Calculated properties

* Cs2K3NaH4F2 (space group C2), +1.5% biaxial strain in the (001) plane: DFT (PBEsol) (remark: without LO-TO splitting) highest phonon wavenumber at q = 0 (without LO–TO splitting) 864 cm^-1
* CaNbP<sub>2</sub> (space group R-3m, #166): PET-OMAD-S (machine-learned potential) (remark: without LO-TO splitting) highest phonon wavenumber at q = 0 (without LO–TO splitting) 349 cm^-1
* CaCN<sub>2</sub> (calcium cyanamide) (space group R-3m, #166): WC cell volume per atom 14.3 Å³/atom; vs experiment: volume = 14.54 Å³/atom (diffraction)
* Ba<sub>2</sub>Ga<sub>3</sub>Si (space group Amm2, #38): WC cell volume per atom 27.1 Å³/atom
* Ta<sub>2</sub>NbSi (space group Ama2, #40), +1% biaxial strain in the (010) plane, other dimensions held: HSE03+SOC DOS within ~0.2 eV of E<sub>F</sub> 0.870 states/eV per atom, strain energy per atom 4.492 meV per atom, avg. in-plane stress (+ = tension) 4.309 GPa
* Hg<sub>2</sub>Ge<sub>2</sub>P<sub>3</sub>Sb (space group C2, #5), on the lattice of Hg2Ge2P3As: DFT (PBEsol) calculated bandgap energy 0.00 eV
* Sr<sub>2</sub>P<sub>2</sub>O<sub>7</sub> (strontium pyrophosphate) (space group C2/m, #12), +2.25% shear strain between [001] and [010]: r2SCAN meta-GGA avg. NN distance r<sub>NN</sub> 1.699 angstrom, smallest first-neighbour distance of phosphorus 1.517 angstrom, longest center-to-vertex distance in the P coordination polyhedron 1.607 angstrom
* YPt<sub>2</sub>Cu (space group P4/mmm, #123), on the lattice of YPt2Pd: PET-OMat-S (machine-learned potential) lowest optical-branch frequency at the BZ center (negative for an imaginary mode) 66.77 cm^-1
* In<sub>2</sub>Al<sub>3</sub>As<sub>5</sub> (space group I-4m2, #119), on the lattice of Ga2Al3As5: OFR2 calculated bandgap energy 1.20 eV
* orthorhombic ZnSiN2 (space group Pna21), +0.5% biaxial strain in the (001) plane: r2SCAN meta-GGA lowest optical-branch frequency at the BZ center (negative for an imaginary mode) 144.2 cm^-1, average high-frequency dielectric constant 4.803, direction-averaged n(0) 2.192; vs experiment: ZnSiN2 (Pna21): refractive index = 2.205 (film, at 676.4 nm, along c, TE max guided mode, assumed to be n_z)
* SrCa<sub>4</sub>CdTe<sub>6</sub> (space group C2/m, #12): rev-vdW-DF2 calculated minimum direct band gap 1.244 eV
* NiAu<sub>5</sub> (space group Cmmm, #65): HISS calculated bandgap energy 0.00 eV